Calculations on V4O5 [I4/m] with r2SCAN yield a max. atomic moment of 1.69 Bohr magnetons, a magnetisation μ<sub>0M</sub> of 0.00 T and an E(lowest non-FM order) − E(FM) of -282 meV per magnetic atom. With r2SCAN, we obtain for monoclinic SiO<sub>2</sub> (silicon(IV) oxide) [C2] (remark: without LO-TO splitting) a top zone-centre optical mode of 1250 cm^-1. As measured, SiO2 (P42/mnm) has a highest zone-centre phonon of 966.2 cm⁻¹ (Raman). Calculations on rhombohedral YInTeSe [R3m] with HSE06+D3 yield a formation energy per atom of -1.3 eV per atom. With r2SCAN, we obtain for orthorhombic Sc<sub>2</sub>PdSi<sub>3</sub> [Fmmm] an incompressibility of 114 GPa. Calculations on As2Se3 [P21] with r²SCAN+rVV10 yield a G-modulus of 9 GPa and an E-modulus of 24 GPa. As measured, As2Se3 (amorphous) has a shear modulus of 7 GPa (solid-like (unrelaxed) modulus of the glass). As measured, As2Se3 (amorphous, glass) has a Young's modulus of 18.3 GPa. Calculations on triclinic BaSr<sub>2</sub>CaSnSeS<sub>4</sub> [P1] with r²SCAN+rVV10 yield a G-modulus of 28 GPa and an E-modulus of 70 GPa. With r2SCAN, we obtain for ScGaN2 [Pmc21] a maximum electromechanical coupling coefficient k_t² of 18.3 %, a maximum longitudinal piezoelectric coefficient d<sub>33</sub> of 29.9 pC/N, an e<sub>33</sub>,max of 2.24 C/m2, a maximum effective transverse piezoelectric coefficient e<sub>31</sub>,f of 2.57 C/m2, a g<sub>33</sub>,max of 144.1 mV m/N and a highest thin-film figure of merit for energy harvesting (e31,f²/ε) of 42.5 GPa. Calculations on tetragonal Na<sub>3</sub>MgN [P4/nmm] with r2SCAN yield a formation energy per atom of -0.2 eV per atom. Calculations on Ti4N4F [I4/mmm] (double counting: following, bands: r2scan, kelvin: 600, wavelength: 633) with r²SCAN+DMFT at 600 K with no U on the anions yield an energy gap of the paramagnetic phase in the DMFT optical-response calculation of 0.0 eV, a 633 nm optical reflectivity within DMFT of 64 %, an optical absorption coefficient α at λ = 633 nm (DMFT) of 44.7 per μm, a conductivity spectral weight from 0 to 0.5 eV in DMFT, normalised to its band-theory value of 91 %, a solar absorptance α<sub>s</sub> of the smooth metallic surface (DMFT) of 41 % and a DMFT-calculated visible light transmission (VLT) through a 10 nm layer of 76 %. With r²SCAN+rVV10, without spin-orbit coupling, averaged at 300 K, over all directions, we obtain for Hf3TeSe5 [P31m] an average hole effective mass of 0.36 mₑ. Calculations on tetragonal CuAlSi<sub>2</sub>As<sub>4</sub> [I-4] (temperature: 300) with r2SCAN yield a phonon thermal conductivity along the c axis at room temperature from r2SCAN Boltzmann transport calculations of 28.63 W m-1 K-1. With r²SCAN+rVV10, we obtain for cubic Sr<sub>3</sub>LaBi<sub>3</sub> [P2<sub>1</sub>3] (temperature: 300) a max. principal κ<sub>L</sub> (300 K, BTE, r2SCAN) of 1.15 W m-1 K-1, a direction-averaged phonon thermal conductivity of the isotopically pure crystal at room temperature from the Boltzmann transport equation with r2SCAN of 1.15 W m-1 K-1, a r2SCAN BTE 4ph share of heat-carrying phonon scattering at room temperature of 6.2 %, a MFP below which phonons contribute 50% of κ<sub>lat</sub> at room temperature (r²SCAN, BTE) of 22.8 nm, a phononic thermal conductivity κ<sub>ph</sub> parallel to the crystallographic a axis at room temperature from the BTE at the r2SCAN level of 1.15 W m-1 K-1 and a κ<sub>L</sub> along b at room temperature (r2SCAN, phonon BTE) of 1.15 W m-1 K-1. Calculations on orthorhombic Dy<sub>2</sub>FeB<sub>6</sub> [Pmma] with r2SCAN yield an average volume per atom of 10 A^3/atom. Calculations on Sr2HfZrN4 [R-3m] (temperature: 300, bands: hse06, carriers: electrons, doping: 19) with AMSET without the carriers' screening of phonons (r²SCAN's bands fitted to HSE06's, with spin-orbit coupling) yield an AMSET-calculated electron mobility μ<sub>e</sub> at room temperature of 258 cm2/V·s, a μ<sub>e</sub> (AMSET, 300 K, second-best axis) of 255 cm2/V·s, a Fröhlich scattering fraction for electrons in the impurity-free crystal at room temperature of 96 %, an electron POP scattering rate at room temperature (undoped crystal) of 21.8 per ps, a μ<sub>n</sub> from AMSET at room temperature and 10¹⁹ electrons/cm³ of 198 cm2/V·s and an AMSET n-type conductivity at room temperature for n = 10¹⁹ cm⁻³ of 317 S/cm. Calculations on cubic KSrHfWO<sub>6</sub> [F-43m] with r²SCAN+rVV10 yield an incompressibility of 197 GPa. With AMSET without the carriers' screening of phonons (r²SCAN's bands fitted to HSE06's, with spin-orbit coupling), we obtain for tetragonal Ag<sub>2</sub>CdGeTe<sub>4</sub> [I-4] (temperature: 900, bands: hse06, carriers: holes, doping: 19) an inverse hole lifetime due to polar phonons in the impurity-free crystal at 900 K of 74.5 per ps and a S (AMSET, p = 10¹⁹ cm⁻³, T = 900 K) of 406 uV/K. With HSE06, we obtain for orthorhombic TlBaPbBiAsF<sub>5</sub> [Pmn2<sub>1</sub>] a calculated E<sub>g</sub> of 0.7 eV. Calculations on the (103) face of tetragonal ordered PtSe<sub>0.5</sub>S<sub>0.5</sub> [P-4m2] with r2SCAN (remark: may be polar) yield an E<sub>surf</sub> of 1.1 J/m2. With r2SCAN, we obtain for triclinic Hf<sub>8</sub>O<sub>15</sub> [P1] a G-modulus of 94 GPa and an E-modulus of 237 GPa. With r2SCAN, we obtain for cubic aluminium nitride [F-43m] a pressure coefficient of the highest zone-center phonon frequency of 4.51 cm⁻¹ per GPa, a mode Grüneisen parameter of the highest-frequency zone-center phonon of 1.43, a dω/dP of the highest Raman-active mode of 4.51 cm⁻¹ per GPa, a min. mode Gruneisen parameter at Γ (wavenumbers over 50 cm⁻¹) of 1.43, a bulk modulus B under hydrostatic conditions of 211 GPa and a highest zone-centre vibrational wavenumber excluding the longitudinal-optical (LO) shift of 664 cm^-1. In the lab, AlN (F-43m) shows a highest zone-centre phonon of 646 cm⁻¹ (film, infrared spectroscopic ellipsometry). Calculations on tetragonal AgCuIn<sub>2</sub>Te<sub>4</sub> [I-4] (temperature: 300) with Boltzmann equation in PET-MAD, on a structure that the potential relaxed and DFT didn't yield a direction-averaged lattice thermal conductivity at room temperature from the phonon BTE with a machine-learning interatomic potential of 3.51 W m-1 K-1, a largest principal value of the lattice thermal conductivity tensor at room temperature (machine learning interatomic potential, phonon BTE) of 3.56 W m-1 K-1, a phonon thermal conductivity κ<sub>ph</sub> in the direction where it is lowest, from the Boltzmann equation with an ML potential at room temperature of 3.42 W m-1 K-1, a ratio of largest to smallest principal lattice thermal conductivity at room temperature from the phonon Boltzmann equation with a machine-learnt potential of 1.04, an isotropic average of κ<sub>l</sub> at room temperature in the absence of isotopic disorder (MLFF-based Boltzmann transport calculation) of 3.53 W m-1 K-1 and a MLIP-predicted mean relative line width of the phonon modes at room temperature from the Peierls-Boltzmann equation of 2.16 %. Calculations on trigonal Ca<sub>3</sub>HfAs<sub>2</sub>F<sub>4</sub> [P-3m1] with HSE06 yield a calculated minimum direct band gap of 1.14 eV and a calculated band gap in the presence of spin-orbit coupling of 0.00 eV. Calculations on tetragonal LiBeN [P4/nmm] with vdW-DF3-opt2 yield an average volume per atom of 7 A^3/atom. In experiments on LiBeN (P21/c), the volume is 8.58 Å³/atom (diffraction). Calculations on tetragonal Mo<sub>5</sub>Ge<sub>3</sub> [I4/mcm] with r2SCAN yield a density of 9.64 g cm⁻³, an energy above the convex hull of competing phases of 47 meV per atom, an atomisation energy per atom of 5.08 eV per atom and a density of states at the Fermi level of 0.53 per eV per atom. Calculations on rhombohedral MnSc<sub>2</sub>GeO<sub>6</sub> [R3] with r²SCAN+U yield an incompressibility of 190 GPa. Calculations on delta-Ni<sub>3</sub>Sb with PBEsol yield a density of 9.97 g cm⁻³, an energy above the convex hull of competing phases of 5 meV per atom and a density of states at the Fermi level of 0.73 per eV per atom. With r²SCAN+rVV10, we obtain for the (100) face of cubic BiCoTe [P2<sub>1</sub>3] (without spin polarization) an E<sub>surf</sub> of 1.0 J/m2. With HSE06, we obtain for hexagonal Na<sub>2</sub>Cu<sub>2</sub>SeS [P-6m2] a calculated E<sub>g</sub> of 1.2 eV. Calculations on tetragonal SrAgSF [P4/nmm] with r2SCAN yield a calculated minimum direct band gap of 1.68 eV. With r2SCAN, we obtain for the (10-1) face of monoclinic Nb<sub>5</sub>TcNi<sub>2</sub>B<sub>6</sub> [Cm] (without spin polarization) an E<sub>surf</sub> of 3.0 J/m2. Calculations on trigonal Pb<sub>2</sub>GeTeSe<sub>2</sub> [P3m1] (temperature: 600, bands: hse06, doping: 19) with Boltzmann transport at a constant relaxation time (r²SCAN's bands fitted to HSE06's, with spin-orbit coupling) yield a thermopower at 600 K for 10¹⁹ cm⁻³ hole doping within the constant scattering time approximation of 354 uV/K, a m*<sub>cond</sub> (10¹⁹ holes/cm³, 600 K) of 0.26 mₑ, a complexity factor at 600 K under 10¹⁹ cm⁻³ hole doping of 5.4, a p-type PF_max (600 K, τ = 10 fs) of 56.1 μW/(cm K²), a maximum p-type power factor along the best axis at 600 K (τ = 10 fs) of 65.5 μW/(cm K²) and a best-to-worst-axis S²σ ratio at 600 K, at the hole concentration that maximizes the best-axis S²σ of 1.2. Calculations on TcC [I41md] with r2SCAN yield a G-modulus of 228 GPa and an E-modulus of 571 GPa.